First-principles data

When RbKCl2F12 (R-3) (biaxially strained by +1% in the (11-20) plane) is calculated with HSE06, the volume per atom is 15.8 Å^3/atom.

We ran vdW-DF-C09 on ScNi2Sb (Fm-3m) and found that its calculated bandgap is 0.00 eV.

We ran PET-OMAD-S (machine-learned potential) on ZrTa3Pt2Ge4 (P1) (P1 order with 50% unlike pairs) and found that its bulk modulus K is 178 GPa.

When SiAsS3 (C2/m) is calculated with r²SCAN+rVV10, the photon energy at which the absorption coefficient reaches 10 μm⁻¹ is 2.391 eV, the reflectivity at 589 nm is 32.68 %, the n(589 nm) is 3.669, the extinction coefficient at 589 nm is 0.049 and the extinction coefficient at 193 nm is 1.875.

When Ba3Nb2HfO9 (P-3m1) is calculated with r²SCAN, the electronic DOS in a window of about ±0.4 eV centered on the Fermi energy is 0.246 states/eV per atom.

We ran PET-OMat-S (machine-learned potential) on Zn3STe2 (Imm2) and found that its Hill-averaged shear modulus GH is 24.74 GPa, its polycrystalline Young's modulus (Hill) is 63.32 GPa, its Poisson's ratio νH in the Hill approximation is 0.280, its polycrystalline longitudinal sound velocity is 3.976 km s⁻¹, its vt (polycrystal) is 2.198 km s⁻¹ and its θD^el is 245.7 K.

When V4ZnSnC2 (P-6m2) is calculated with PET-OMat-S (machine-learned potential) (remark: without LO-TO splitting), the highest Γ-point phonon frequency is 666 cm⁻¹.

When matlockite-type BaFBr (P4/nmm) is calculated with LDA+SOC, the calculated bandgap is 4.38 eV. Measurements on BaFBr (P4/nmm) find a band gap of 8.3 eV (excitation spectrum threshold).